1. Tb₂B (space group R3̄m): DFT-r2SCAN cell volume per atom 25.1 Å³/atom
2. MnCo2Ge (space group Fm-3m), +1.6% uniaxial strain along [111], other dimensions held: DFT-PBEsol computed Eg 0.00 eV [observed: unstrained MnCo2Ge (L21 Heusler, Fm-3m): band gap = 0 eV (metallic, no gap)]
3. K₂YO₆I (space group Fm3̄m): DFT-PBEsol heat of formation -1.87 eV per atom
4. BaGeF₄ (space group P4/mmm): SevenNet-l3i5 (machine-learned potential) (remark: without LO-TO splitting) highest Γ-point phonon frequency 342 cm^-1